{"compound": "AlGaIn2As4(010) surface", "space_group": "Cm", "system": "film 4.2 angstroms in thickness", "method": "DFT (PBE)", "IP [eV]": 5.13}
{"compound": "MgSiO3", "space_group": "C2/m", "observed": "MgSiO3 (R-3): highest zone-centre phonon = 802 cm⁻¹ (powder, 293 K, Raman spectroscopy)", "method": "DFT (PBE)", "remark": "without LO-TO splitting", "maximum zone-center phonon frequency (no LO-TO splitting) [1/cm]": 971}
{"compound": "w-indium nitride(11-20) surface", "system": "film 9.0 angstroms in thickness", "method": "optB86b-vdW", "IP [eV]": 5.54}
{"compound": "WTaN2", "space_group": "P-6m2", "method": "DFT (PBE)", "density of states within about 0.4 eV of the Fermi energy [states/eV per atom]": 0.392}
{"compound": "KRbS3(100) surface", "space_group": "Cmc2_1", "system": "film 11.0 angstroms in thickness", "method": "HSE06@PBE", "IP [eV]": 5.29}
{"compound": "R8 Si", "space_group": "R-3", "system": "As substituting for Si (site 2 of 2), 1 in 32", "method": "DFT (PBEsol)", "computed gap between the highest occupied and lowest unoccupied levels [eV]": 0.000}
{"compound": "ordered Sc0.8In0.2N(100) surface", "space_group": "C2/m", "system": "film 18.4 angstroms in thickness", "method": "r2SCAN+D3(BJ)", "IP [eV]": 3.28}
{"compound": "Mg2Zn3O5", "space_group": "Cm", "system": "Al substituting for Zn (site 2 of 3), 16.7% Al", "observed": "Zn0.6Mg0.4O (alloy, wurtzite, P63mc): optical gap = 4.35 eV (film, 298 K, direct-gap plot, excitonic edge, barrier layer, optical transmittance)", "method": "DFT (PBEsol)", "computed largest eigenvalue gap in the neighborhood of the Fermi level [eV]": 1.594, "computed gap between the highest occupied and lowest unoccupied levels [eV]": 0.000}
{"compound": "Li2SnF6 (lithium hexafluorostannate)", "space_group": "P-31m", "system": "(10-10) surface, film 8.7 angstroms in thickness", "method": "RPBE", "surface energy [J/m²]": 0.28}
{"compound": "In2Ga4AsP5", "space_group": "Cm", "method": "DFT-LDA", "remark": "doubtful: it includes the strain energy of another functional's geometry", "formation energy referenced to the Cm phases of InGa2P3 and InGa2As3 [meV/atom]": 4.329}
{"compound": "ε-InSe", "space_group": "P-6m2", "system": "sheet, 1 layer", "method": "PBE+D3(BJ)", "remark": "doubtful", "directional harmonic mean hole mass ⟨1/mh*⟩⁻¹ [mₑ]": 3.556}
{"compound": "Bi2Te2Se", "space_group": "R-3m", "system": "ultrathin sheet, 1 ML", "observed": "bulk Bi2Te2Se (R-3m): band gap = 0.3 eV", "method": "WC", "computed bandgap energy [eV]": 0.86}
{"compound": "ordered GaSb0.75As0.25", "space_group": "P-43m", "method": "DFT (PBE)", "speed of sound (longitudinal, polycrystalline) [km s⁻¹]": 4.127, "vt (polycrystal) [km s⁻¹]": 2.428, "elastic Debye temperature θD [K]": 262.6}
{"compound": "RuBr3", "space_group": "P63/mcm", "system": "neutral Ru vacancy, under +1.2% of biaxial strain in the (0001) plane, 24-atom cell, Br-rich", "method": "PW91", "remark": "doubtful: it includes the strain energy of another functional's geometry", "formation enthalpy [eV]": -1.42}
{"compound": "NiCoFe", "space_group": "P2/m", "observed": "Fe0.3333Co0.3333Ni0.3333 (alloy, Fm-3m): saturation moment per atom = 1.7 μB (5 K, SQUID magnetometry)", "method": "DFT (PBE)", "total magnetic moment per atom [μB per atom]": 1.64}
{"compound": "tetragonal strontium hafnate", "method": "DFT-LDA", "directional harmonic mean hole mass ⟨1/mh*⟩⁻¹ [mₑ]": 2.219}